DFT results

Task: estimate the r2SCAN result for TiGeSiO6 (P2, no. 3).
Answer: enthalpy of formation -2.66 eV/atom

In the lab, unstrained Te (P3121) shows a volume of 34.00 Å³/atom (diffraction).
Q: What does PBEsol give for trigonal Te (P3221, no. 154) (+1.6% [1-100] uniaxial strain)?
A: The volume per atom is 32.3 Å3/atom.

Q: What does RPBE give for intermetallic In2Pb (Fm-3m, no. 225) (at the lattice parameters of Mg2Pb)?
A: The ⟨v_F⟩ is 10.17 10⁵ m/s.

Task: estimate the r²SCAN+SOC result for a sheet of Ti2S3Se (on the lattice of Hf2S3Se) (remark: doubtful: the cells may differ in a second way, such as a distortion that only some of them made, so their differences needn't come from the stated change).
Answer: CBM depth below vacuum 5.61 eV

Task: estimate the PBE result for InAlNSb (R3m, no. 160).
Answer: mass per unit volume 5.175 g/cm³, average distance from each atom to its closest neighbor 2.175 Å, a-axis length 3.937 Å, length of lattice vector c 19.90 Å and mean distance between the Al site and its first-shell neighbors 1.866 Å

Q: What does PBEsol give for Mn2CuAgIn8 (P422)?
A: The electronic DOS in a window of about ±0.4 eV centered on the Fermi energy is 0.507 states/eV per atom and the max. atomic spin moment m_s is 3.231 μB.

Q: What does PBEsol give for CoTiF6 (cobalt titanium fluoride) (Fm-3m, no. 225) (remark: not the ground state; without LO-TO splitting)?
A: The highest optical phonon frequency at Γ is 626 cm^-1.

Q: What does PBEsol give for GeSi2P4 (P21/m, no. 11)?
A: The enthalpy of formation is 0.14 eV/atom.

Task: estimate the PBE result for GeSi5 (P3m1, no. 156).
Answer: a-axis length 3.887 Å, length of lattice vector c 19.27 Å, mass per unit volume 2.807 g/cm³, average distance from each atom to its closest neighbor 2.384 Å, minimum first-shell distance around Ge 2.398 Å and first-shell Ge bond distance (max.) 2.442 Å

Q: What does MACE-MPA-0 (machine-learned potential) give for Cs3BrI2 (P4/mmm) (+1% biaxial strain in the (001) plane)?
A: The volume per atom is 48.7 Å3/atom.

Q: What does PET-OMat-S (machine-learned potential) give for Ba2AsSbS6 (Fm-3m, no. 225)?
A: The enthalpy of formation is -0.83 eV/atom.

Experiment gives Sr2InTaO6 (P21/c) a band gap of 3.84 eV (powder, diffuse reflectance).
Task: estimate the HSE06@PBE result for Sr2InTaO6 (C2/m).
Answer: calculated minimum direct energy gap 5.586 eV